Computed values

When Sr₂Ag₅Cd₅ [P6̄m2, no. 187] is calculated with SevenNet-l3i5 (machine-learned potential), the elastic constant C44 is 13.22 GPa.
When Y₂Ni₃PCl [R3m, no. 160] is calculated with MACE-MPA-0 (machine-learned potential) (remark: doubtful: it relaxed to a cell whose proportions differ from the given one's by over 8%), the elastic constant C44 is 13.75 GPa.
We ran SevenNet-l3i5 (machine-learned potential) on TiTa₃NbC₅ [R3m, no. 160] and found that its elastic constant C44 is 199.3 GPa, its VRH Poisson's ratio is 0.266, its longitudinal wave velocity of the polycrystalline aggregate is 6.765 km s⁻¹, its transverse wave speed cT in a polycrystalline solid is 3.818 km s⁻¹ and its elastic Debye temperature θD is 567.1 K.
We ran MACE-MPA-0+D3(BJ) (machine-learned potential) on Sn2SSe3 [P3m1] and found that its elastic constant C44 is 8.41 GPa.
When Mg₂Cd₂O₃S [P4/mmm, no. 123] is calculated with MACE-MPA-0 (machine-learned potential), the elastic constant C44 is 44.94 GPa.
We ran GGA-PBE on rock-salt ScSb [Fm-3m] and found that its elastic constant C44 is 22.50 GPa, its polarization-averaged intraband plasma energy is 2.837 eV, its orientation-averaged ρλ product is 41.29 10⁻¹⁶ Ω m², its VRH Poisson's ratio is 0.277, its longitudinal wave velocity of the polycrystalline aggregate is 4.550 km s⁻¹ and its transverse wave speed cT in a polycrystalline solid is 2.529 km s⁻¹.
When CdSnO₂ [P4/mmm, no. 123] is calculated with PET-OMat-S (machine-learned potential), the elastic constant C44 is 36.88 GPa, the VRH Poisson's ratio is 0.353, the longitudinal wave velocity of the polycrystalline aggregate is 4.684 km s⁻¹, the transverse wave speed cT in a polycrystalline solid is 2.235 km s⁻¹ and the elastic Debye temperature θD is 302.5 K.
We ran MACE-MPA-0 (machine-learned potential) on InGa₂N₂As [P3m1, no. 156] and found that its elastic constant C44 is 35.95 GPa.
We ran PET-OMat-S (machine-learned potential) on Mn₄GeS₈ [F4̄3m, no. 216] and found that its elastic constant C44 is 40.42 GPa, its VRH Poisson's ratio is 0.344, its longitudinal wave velocity of the polycrystalline aggregate is 6.049 km s⁻¹, its transverse wave speed cT in a polycrystalline solid is 2.952 km s⁻¹ and its elastic Debye temperature θD is 388.7 K.
When InGaAl₂O₆ [R3, no. 146] is calculated with MACE-MPA-0 (machine-learned potential), the elastic constant C44 is 85.74 GPa, the VRH Poisson's ratio is 0.291, the longitudinal wave velocity of the polycrystalline aggregate is 7.628 km s⁻¹, the transverse wave speed cT in a polycrystalline solid is 4.140 km s⁻¹ and the elastic Debye temperature θD is 637.3 K.
When Co3NiCu3Ag [P-6m2] is calculated with PET-OMat-S (machine-learned potential), the elastic constant C44 is 45.26 GPa.
We ran rigid-ion Morse (force field) on Mg₂SnSiO₆ [R3, no. 146] and found that its elastic constant C44 is 51.63 GPa, its VRH Poisson's ratio is 0.302, its longitudinal wave velocity of the polycrystalline aggregate is 7.477 km s⁻¹, its transverse wave speed cT in a polycrystalline solid is 3.981 km s⁻¹ and its elastic Debye temperature θD is 608.2 K.
When HfZrCrN₃ [P3m1, no. 156] is calculated with MACE-MPA-0 (machine-learned potential), the elastic constant C44 is 112.5 GPa, the VRH Poisson's ratio is 0.291, the longitudinal wave velocity of the polycrystalline aggregate is 6.360 km s⁻¹, the transverse wave speed cT in a polycrystalline solid is 3.451 km s⁻¹ and the elastic Debye temperature θD is 520.4 K.
We ran MACE-MPA-0 (machine-learned potential) on Fe₃Co₂Mn [P3̄m1, no. 164] and found that its elastic constant C44 is 74.15 GPa, its VRH Poisson's ratio is 0.281, its longitudinal wave velocity of the polycrystalline aggregate is 5.863 km s⁻¹, its transverse wave speed cT in a polycrystalline solid is 3.237 km s⁻¹ and its elastic Debye temperature θD is 475.8 K.
When IrCo₂Ni [P3m1, no. 156] is calculated with PET-OMat-S (machine-learned potential), the elastic constant C44 is 83.73 GPa, the VRH Poisson's ratio is 0.294, the longitudinal wave velocity of the polycrystalline aggregate is 5.301 km s⁻¹, the transverse wave speed cT in a polycrystalline solid is 2.864 km s⁻¹ and the elastic Debye temperature θD is 414.8 K.
When Hg₅Se₄Te [I4̄m2, no. 119] is calculated with PET-OMAD-S (machine-learned potential), the elastic constant C44 is 18.27 GPa, the VRH Poisson's ratio is 0.380, the longitudinal wave velocity of the polycrystalline aggregate is 2.822 km s⁻¹, the transverse wave speed cT in a polycrystalline solid is 1.243 km s⁻¹ and the elastic Debye temperature θD is 134.5 K.
When InBNSb [P3m1, no. 156] is calculated with PET-OMat-S (machine-learned potential), the elastic constant C44 is 23.81 GPa, the VRH Poisson's ratio is 0.286, the longitudinal wave velocity of the polycrystalline aggregate is 4.697 km s⁻¹, the transverse wave speed cT in a polycrystalline solid is 2.572 km s⁻¹ and the elastic Debye temperature θD is 326.9 K.
We ran PET-OMAD-S (machine-learned potential) on ZrSiC₂ [P3m1, no. 156] and found that its elastic constant C44 is 2.57 GPa and its VRH Poisson's ratio is 0.408.
When Lu₂CoAl₈ [P4/mmm, no. 123] is calculated with PET-OMat-S (machine-learned potential), the elastic constant C44 is 64.52 GPa.
We ran GGA-PBEsol on trigonal Te [P3221] and found that its elastic constant C44 is 45.74 GPa, its VRH Poisson's ratio is 0.234, its longitudinal wave velocity of the polycrystalline aggregate is 3.195 km s⁻¹, its transverse wave speed cT in a polycrystalline solid is 1.883 km s⁻¹ and its elastic Debye temperature θD is 195.5 K. In the lab, it shows a C44 of 32.7 GPa (single crystal), a Poisson's ratio of 0.33 (hexagonal), a longitudinal speed of sound of 2610 m/s, a transverse speed of sound of 1.41 km/s (polycrystal, 98% dense, ultrasonic pulse-echo) and a Debye temperature of 153 K (low-temperature value).
We ran PET-OMat-S (machine-learned potential) on ScTiAl₂O₆ [P3̄m1, no. 164] and found that its elastic constant C44 is 122.6 GPa.
We ran MACE-MPA-0 (machine-learned potential) on Mg₃BiPAs₂ [P6̄m2, no. 187] and found that its elastic constant C44 is 4.55 GPa, its VRH Poisson's ratio is 0.390, its longitudinal wave velocity of the polycrystalline aggregate is 3.896 km s⁻¹, its transverse wave speed cT in a polycrystalline solid is 1.655 km s⁻¹ and its elastic Debye temperature θD is 179.6 K.
When YSc₂N₃ [P3̄m1, no. 164] is calculated with GGA-PBE (remark: doubtful), the elastic constant C44 is 133.1 GPa, the VRH Poisson's ratio is 0.200, the longitudinal wave velocity of the polycrystalline aggregate is 8.629 km s⁻¹, the transverse wave speed cT in a polycrystalline solid is 5.283 km s⁻¹ and the elastic Debye temperature θD is 746.5 K.
When InAl2P3 [P3m1] is calculated with GFN1-xTB (tight binding), the elastic constant C44 is 27.35 GPa.
When CaSrTa₂O₆ [P4/mmm, no. 123] is calculated with MACE-MPA-0 (machine-learned potential), the elastic constant C44 is 32.48 GPa, the VRH Poisson's ratio is 0.353, the longitudinal wave velocity of the polycrystalline aggregate is 6.049 km s⁻¹, the transverse wave speed cT in a polycrystalline solid is 2.881 km s⁻¹ and the elastic Debye temperature θD is 408.4 K.
We ran PET-OMat-S (machine-learned potential) on K₂LiFeH₆ [P4/mmm, no. 123] and found that its elastic constant C44 is 29.70 GPa, its VRH Poisson's ratio is 0.138, its longitudinal wave velocity of the polycrystalline aggregate is 5.690 km s⁻¹, its transverse wave speed cT in a polycrystalline solid is 3.688 km s⁻¹ and its elastic Debye temperature θD is 527.2 K.
We ran PET-MAD-S 1.6 (machine-learned potential) on HfMoCSi [R3m, no. 160] and found that its elastic constant C44 is 97.26 GPa, its VRH Poisson's ratio is 0.296, its longitudinal wave velocity of the polycrystalline aggregate is 5.836 km s⁻¹, its transverse wave speed cT in a polycrystalline solid is 3.143 km s⁻¹ and its elastic Debye temperature θD is 432.6 K.
When Ba₂AgAuP₂ [P6̄m2, no. 187] is calculated with PET-OMat-S (machine-learned potential), the elastic constant C44 is 27.19 GPa.
We ran PET-OMat-S (machine-learned potential) on TaNb₄P₅ [P6̄m2, no. 187] and found that its elastic constant C44 is 178.4 GPa.
We ran RPBE on Al2NP [P3m1] and found that its elastic constant C44 is 51.43 GPa.
When Mg₂Zn₅O₇ [R3m, no. 160] is calculated with MACE-MPA-0 (machine-learned potential), the elastic constant C44 is 37.61 GPa, the VRH Poisson's ratio is 0.344, the longitudinal wave velocity of the polycrystalline aggregate is 6.280 km s⁻¹, the transverse wave speed cT in a polycrystalline solid is 3.065 km s⁻¹ and the elastic Debye temperature θD is 443.3 K.
When Sc2O2Se [I4/mmm] is calculated with SevenNet-0 (machine-learned potential), the elastic constant C44 is 1.33 GPa.